r2SCANh run on SrZn(CN2)2 [I41/acd] finished: computed minimum direct band gap = 4.88 eV, density ρ = 3.78 g/cm^3
HSE06 run on monoclinic Li₂NO₁₅Sb₈ScZr [C2, #5] finished: computed minimum direct band gap = 3.20 eV
HSE06 run on orthorhombic AlMg₂N₄Ta [Pmn2₁, #31] finished: computed minimum direct band gap = 4.85 eV, computed band-gap energy (incl. SOC) = 4.59 eV
r2SCAN run on monoclinic Be₂N₃V [Cc, #9] finished: computed minimum direct band gap = 1.77 eV
HSE06 run on hexagonal boron nitride (BN) [P6₃/mmc, #194] finished: computed minimum direct band gap = 6.08 eV [lab value: BN (hexagonal (layered), P63/mmc): smallest direct gap 6.42 eV (film, 300 K, photocurrent excitation spectroscopy)]
HSE06 run on orthorhombic AlGa₂N₃ [Cmc2₁, #36] finished: computed minimum direct band gap = 4.02 eV [lab value: AlGa2N3 (alloy, P63mc): band gap 4.09 eV (film, photoluminescence peak)]
HSE06 run on ScCrS3 [P6322] finished: computed minimum direct band gap = 2.01 eV, density ρ = 3.35 g/cm^3, ΔE vs. competing phases = 72 meV atom⁻¹
r2SCANh run on monoclinic As₆Ba₃Ge₄ [C2/m, #12] finished: computed minimum direct band gap = 1.46 eV, density ρ = 4.89 g/cm^3, ΔE vs. competing phases = 58 meV atom⁻¹
HSE06 run on LiTaO2 [P63/mmc] finished: computed minimum direct band gap = 2.71 eV, computed band-gap energy (incl. SOC) = 2.47 eV
HSE06+D3 run on cubic trifluorosulfonium tetrafluoroborate ((SF₃)(BF₄)) [P23, #195] finished: computed minimum direct band gap = 7.74 eV, density ρ = 2.02 g/cm^3, ΔE vs. competing phases = 9 meV atom⁻¹
HSE06 run on rhombohedral BeN₂Th [R3̄m, #166] finished: computed minimum direct band gap = 3.97 eV, computed band-gap energy (incl. SOC) = 3.06 eV
HSE06+D3 run on WCl3 [P-62m] finished: computed minimum direct band gap = 2.57 eV, density ρ = 5.09 g/cm^3
HSE06 run on tetragonal Ge₅N₈Zn₂ [P4̄2m, #111] finished: computed minimum direct band gap = 2.86 eV, computed band-gap energy (incl. SOC) = 2.86 eV
HSE06 run on orthorhombic BrCl₂RbZn [Pnma, #62] finished: computed minimum direct band gap = 5.10 eV
HSE06 run on tetragonal AuGa₂LiTe₄ [I4̄, #82] finished: computed minimum direct band gap = 1.50 eV
HSE06 run on Mg4TiN4 [P-1] finished: computed minimum direct band gap = 2.90 eV